Simulation summary

Within DFT-LDA, monoclinic FePt2Ni2 intermetallic in C2/m, No. 12 is found to have a total magnetic moment per atom of 0.85 Bohr magnetons per atom.
Within hybrid DFT (HSE06), tetragonal CaLaPrZn intermetallic in I4/mmm, No. 139 is found to have a total magnetic moment per atom of 0.58 Bohr magnetons per atom.
full-Heusler MnCo2Sn (under uniaxial strain of -1.5% in the [110] direction) was studied in DFT (r2SCAN), where its total magnetic moment per atom equals 1.30 Bohr magnetons per atom. When unstrained MnCo2Sn (Fm-3m) is measured, the saturation moment per atom is 1.24 μB (low temperature compared to Tc, SQUID magnetometry).
Within optPBE-vdW, tetragonal CoNiCu4 intermetallic in P4/mmm, No. 123 is found to have a total magnetic moment per atom of 0.27 Bohr magnetons per atom.
Within HISS, tetragonal Mn2Ru4Al3In3 intermetallic in I4/mmm, No. 139 is found to have a total magnetic moment per atom of 0.73 Bohr magnetons per atom.
Within MVS, orthorhombic Fr2Mn2BrCl5 in Amm2, No. 38 (+2.4% axial strain along [100] at fixed cross-section) (remark: not the ground state) is found to have a total magnetic moment per atom of 1.00 Bohr magnetons per atom.
orthorhombic lithium iron bromide (LiFeBr4) in Cmmm, No. 65 was studied in rSCAN, where its total magnetic moment per atom equals 0.00 Bohr magnetons per atom.
tetragonal YFe2GeSi in I4mm, No. 107 (+1.5% (001) biaxial strain, out-of-plane dimension fixed) was studied in r²SCAN+SOC (remark: doubtful: the cells may be in different spin or electronic states, so their differences needn't come from the stated change), where its total magnetic moment per atom equals 0.72 Bohr magnetons per atom.
Within r²SCAN+rVV10, orthorhombic CuSiO3 in Pmma, No. 51 (under uniaxial strain of +1.5% in the [010] direction) (remark: not the ground state) is found to have a total magnetic moment per atom of 0.20 Bohr magnetons per atom.
tetragonal FePd intermetallic in I41/amd, No. 141 (+1% (001) biaxial strain, out-of-plane dimension fixed) was studied in hybrid DFT (HSE06), where its total magnetic moment per atom equals 1.85 Bohr magnetons per atom. When unstrained FePd (alloy, Fm-3m) is measured, the saturation moment per atom is 1.685 μB (magnetic induction).
Within hybrid DFT (HSE06), tetragonal sodium lanthanum vanadium oxide (NaLaVO4) in P4/nmm, No. 129 (-2.25% axial strain along [001] at fixed cross-section) (remark: not the ground state) is found to have a total magnetic moment per atom of 0.14 Bohr magnetons per atom.
Within HSE12s, tetragonal Mn2CoZn intermetallic in P4mm, No. 99 is found to have a total magnetic moment per atom of 2.76 Bohr magnetons per atom.
Within DFT-LDA, CaCoMnGe2 in I-4m2 is found to have a total magnetic moment per atom of 0.41 Bohr magnetons per atom.
Within DFT-LDA, orthorhombic Ta4Nb4CoRu intermetallic in Cmmm, No. 65 is found to have a total magnetic moment per atom of 0.00 Bohr magnetons per atom.
TaNi2Cu in I-4m2 (on the lattice of ZrNi2Cu) was studied in DFT-LDA, where its total magnetic moment per atom equals 0.00 Bohr magnetons per atom.
Cu3Au-type VPt3 was studied in DFT (PBEsol), where its total magnetic moment per atom equals 0.32 Bohr magnetons per atom. In the lab, it shows a saturation moment per atom of 0.0253 μB (Cu3Au type, atomically ordered).